First-principles data

r²SCAN+rVV10 gives nickel diselenide (space group P-3m1, #164) a calculated energy gap of 0.00 eV.

HSE06 gives NaKB2O4 (space group R32, #155) a calculated energy gap of 5.84 eV.

HSE06 predicts that CsTe2 (space group C2, #5) has a calculated energy gap of 1.15 eV.

HSE06 gives SnAgSm3S7 (space group P63, #173) (remark: 4f levels left out) a calculated energy gap of 2.79 eV.

DD-r²SCANH with spin-orbit coupling predicts that HfLi2Br6 (space group C2/m, #12) has a calculated energy gap of 5.18 eV.

r2SCAN predicts that RhLi2H2 (space group I4/mmm, #139) has a calculated energy gap of 0.00 eV.

HSE06 gives TlOBr (space group Pmmn, #59) a calculated energy gap of 1.58 eV.

HSE06 gives MgBaSi (space group P4/nmm, #129) a calculated energy gap of 0.00 eV.

HSE06 gives SnNaN (space group P63mc, #186) a calculated energy gap of 1.72 eV.

an optimally tuned hybrid with spin-orbit coupling predicts that PbLaCuS3 (space group Cmcm) has a calculated energy gap of 2.28 eV. In the lab, PbLaCuS3 (orthorhombic) shows a band gap of 1.5 eV (approximate).

HSE06 predicts that cubic perovskite cesium cadmium bromide (space group Pm-3m, #221) has a calculated energy gap of 1.90 eV. When CsCdBr3 (P63/mmc) is measured, the optical gap is 4.1 eV (experimental value quoted from earlier work).

DD-r²SCANH with spin-orbit coupling predicts that MoK3O3F3 (space group R3, #146) has a calculated energy gap of 8.15 eV.

r2SCAN predicts that Ta3Ca2Sr2KS12 (space group I-42d, #122) has a calculated energy gap of 2.73 eV.

r2SCAN predicts that Ce3Te4 (space group I-43d, #220) has a calculated energy gap of 0.00 eV.

HSE06 predicts that TlC2O2 (space group Fmmm) has a calculated energy gap of 3.26 eV.

optB86b-vdW predicts that TlGe3TeI5 (space group P3m1, #156) has a calculated energy gap of 0.83 eV.

HSE06 predicts that Ba2Pb (space group P42/mnm) has a calculated energy gap of 0.00 eV.

HSE06 gives GaBP2 (space group R3m, #160) a calculated energy gap of 1.16 eV.

G0W0 with spin-orbit coupling gives SnLaI5 (space group Cmcm, #63) a calculated energy gap of 1.41 eV.

HSE06 gives Sn2BF7 (space group P3m1, #156) a calculated energy gap of 5.07 eV.

HSE06 gives SnPbI4 (space group P2/m, #10) a calculated energy gap of 2.53 eV.

r²SCAN+rVV10 gives ZnBe2(BO3)2 (space group P-1) a calculated energy gap of 5.60 eV.

r2SCAN predicts that Ti2LiNa3O6 (space group C2/m, #12) has a calculated energy gap of 3.63 eV.

DD-r²SCANH with spin-orbit coupling gives CdAgLuSe3 (space group Imm2, #44) a calculated energy gap of 1.51 eV.